## ordered YGa0.5Al0.5N2 (space group No. 8)
PET-OMAD-S (machine-learned potential) results
volume: 14 Å³/atom

## In2GaAsSb2 (space group No. 44)
RPBE results
volume: 34 Å³/atom

## tungsten (W)
GGA-PBE results
volume: 16 Å³/atom
measured: volume 15.85 Å³/atom (diffraction)

## beta-RuP4 (space group P-1)
PET-MAD-S 1.6 (machine-learned potential) results
volume: 16 Å³/atom
measured: volume 15.44 Å³/atom (diffraction)

## L10 AuCu (space group P4/mmm)
GGA-PBEsol results
volume: 14 Å³/atom
measured: volume 14.39 Å³/atom (diffraction)

## Au2CuSn (space group No. 99)
GGA-PBEsol results
volume: 17 Å³/atom

## tungsten diphosphide (WP2) (space group No. 12)
PET-MAD-S 1.6 (machine-learned potential) results
volume: 15 Å³/atom
measured: volume 14.60 Å³/atom (diffraction)

## H2FeO2 (space group No. 164)
rev-vdW-DF2 results
volume: 8 Å³/atom
measured: H2FeO2 (Cmcm): volume 7.45 Å³/atom (diffraction)

## ordered In0.5Al0.5Sb (space group No. 160)
GGA-PBEsol results
volume: 32 Å³/atom

## ScSnSbTe4 (space group F222)
GGA-PBEsol results
volume: 31 Å³/atom

## Hf2ZrNbTi4Si8 (space group No. 25)
GGA-PBE results
volume: 16 Å³/atom

## IrGe (space group No. 62)
MACE-MPA-0 (machine-learned potential) results
volume: 16 Å³/atom
measured: volume 15.37 Å³/atom (diffraction)